## magnesium orthogermanate [Cmc2₁], under 5 GPa pressure
r2SCAN+D3(BJ) results
remark: without LO-TO splitting
highest Γ-point phonon frequency: 790 cm⁻¹
measured: Mg2GeO4 (Fd-3m) at ambient pressure: highest zone-centre phonon 777 cm⁻¹ (powder, Raman)

## I₄MgV [R3̄m], ε = +3.6% along [112̄0], all other strain components zero
PET-OMat-S+D3(BJ) (machine-learned potential) results
remark: without LO-TO splitting
highest Γ-point phonon frequency: 277 cm⁻¹

## Ti3SnO8 [P-43m], on the lattice of Zr3SnO8
PET-OMat-S (machine-learned potential) results
remark: without LO-TO splitting
highest Γ-point phonon frequency: 636 cm⁻¹

## AlZn [R3̄m]
MACE-MPA-0 (machine-learned potential) results
remark: without LO-TO splitting
highest Γ-point phonon frequency: 235 cm⁻¹

## Au₃CsP₂Rb₂ [R3̄m]
DFT (r2SCAN) results
remark: without LO-TO splitting
highest Γ-point phonon frequency: 323 cm⁻¹

## Ba2LaBiO6 [C2/m], -4.5% uniaxial strain along [010]
DFT (r2SCAN) results
remark: without LO-TO splitting
highest Γ-point phonon frequency: 666 cm⁻¹

## InO₈Sc₃Sr₂ [Cm], (100) biaxial strain, ε = +2.25%
DFT (r2SCAN) results
remark: without LO-TO splitting
highest Γ-point phonon frequency: 630 cm⁻¹

## CsLiO [P4/nmm]
DFT (LDA) results
remark: without LO-TO splitting
highest Γ-point phonon frequency: 573 cm⁻¹

## AsBe₄K₄P₃ [Imm2]
HSE12 results
remark: without LO-TO splitting
highest Γ-point phonon frequency: 636 cm⁻¹

## AgO₃Se [P2₁/m], (001) biaxial strain, ε = +4.5%
hybrid DFT (HSE06) results
remark: without LO-TO splitting
highest Γ-point phonon frequency: 899 cm⁻¹

## Hf₂N₃Y [P3̄m1], under uniaxial strain of +2% in the [0001] direction
hybrid DFT (HSE06) results
remark: without LO-TO splitting
highest Γ-point phonon frequency: 516 cm⁻¹

## digallium pentatelluride [I4/m], (001) biaxial strain, ε = +2.4%
DFT (r2SCAN) results
remark: without LO-TO splitting
highest Γ-point phonon frequency: 234 cm⁻¹

## BiO₃Sb [Pna2₁], under uniaxial strain of -1.5% in the [100] direction
DFT-PBEsol results
remark: without LO-TO splitting
highest Γ-point phonon frequency: 636 cm⁻¹

## Cd6S2Te3Se [P1]
DFT-PBEsol results
remark: without LO-TO splitting
highest Γ-point phonon frequency: 267 cm⁻¹

## MgGePAs [I212121]
DFT-PBEsol results
remark: without LO-TO splitting
highest Γ-point phonon frequency: 362 cm⁻¹

## AgSSeY [P3m1], (0001) biaxial strain, ε = +0.5%
DFT-PBEsol results
remark: without LO-TO splitting
highest Γ-point phonon frequency: 321 cm⁻¹